Calculated properties

Task: estimate the HSE03 result for a neutral Ir vacancy (site 2 of 3) in Y2Ir4GeSi3 (P-4m2) (30-atom cell).
Answer: N(E) within ~0.4 eV of E_F 0.419 states/eV per atom

Q: What does AM05 give for Ag₄BiSb (F-43m, cubic) (remark: doubtful)?
A: The N(E) within ~0.4 eV of E_F is 0.406 states/eV per atom.

Q: What does GGA-PBEsol give for Pt₂InS₃ (P-3m1, trigonal)?
A: The N(E) within ~0.4 eV of E_F is 0.306 states/eV per atom.

Q: What does HISS give for a neutral Pd vacancy in Pt3Pd3GeSi2 (P3) (27-atom cell)?
A: The N(E) within ~0.4 eV of E_F is 0.153 states/eV per atom.

Q: What does r²SCAN give for Y₂BiO₂ (Fmmm, orthorhombic) (remark: doubtful)?
A: The N(E) within ~0.4 eV of E_F is 0.135 states/eV per atom.

Task: estimate the HSE result for a neutral Zr interstitial in Zr4SnS8 (R-3m) (26-atom cell).
Answer: N(E) within ~0.4 eV of E_F 0.364 states/eV per atom

Task: estimate the r2SCAN+SOC result for Zn incorporated on the Ge sublattice (Zn_Ge) (4-fold site) in La₂AgCu₄Ge₃ (P-4m2, tetragonal) (on 1 of 12 sublattice sites).
Answer: N(E) within ~0.4 eV of E_F 0.386 states/eV per atom

Task: estimate the r²SCAN result for Hf substituting for Sc (3-fold site) in Sc3P (Pnma) (1 in 24).
Answer: N(E) within ~0.4 eV of E_F 0.886 states/eV per atom

Q: What does GGA-PBEsol give for a neutral Pt vacancy defect (Vac_Pt) in MgPtCu₄ (F-43m, cubic) (24-site supercell)?
A: The N(E) within ~0.4 eV of E_F is 0.362 states/eV per atom.

Q: What does r²SCAN give for C15 Laves phase TaV₂?
A: The N(E) within ~0.4 eV of E_F is 1.384 states/eV per atom.

Task: estimate the HSEsol result for CaPd₁₂ (P6/mmm, hexagonal).
Answer: N(E) within ~0.4 eV of E_F 0.844 states/eV per atom

Q: What does BEEF-vdW give for a neutral Zn-on-Al antisite (next to 4 Ag, 3 Al and 5 Zn) in Ag3Zn4Al4 (P-1) (33-atom cell)?
A: The N(E) within ~0.4 eV of E_F is 0.309 states/eV per atom.

Q: What does HSE give for neutral Ru on the Bi site (Ru_Bi) in Zr₆RuBi₂ (P31m, trigonal) (27-site supercell)?
A: The N(E) within ~0.4 eV of E_F is 0.728 states/eV per atom.

Task: estimate the r²SCAN result for FePt₃ (P4/mmm, tetragonal).
Answer: N(E) within ~0.4 eV of E_F 0.710 states/eV per atom and maximum local spin moment 3.626 μ_B
Experimentally, FePt3 (Pm-3m) has an ordered moment of 3.3 μB (for Fe, neutron diffraction).

Q: What does r²SCAN give for WPd3 (Fmmm)?
A: The N(E) within ~0.4 eV of E_F is 0.612 states/eV per atom.

Q: What does vdW-DF2 give for neutral Ti on the Sn site (Ti_Sn) in Ti₄SnC₂Se (P-6m2, hexagonal) (32-site supercell)?
A: The N(E) within ~0.4 eV of E_F is 0.574 states/eV per atom.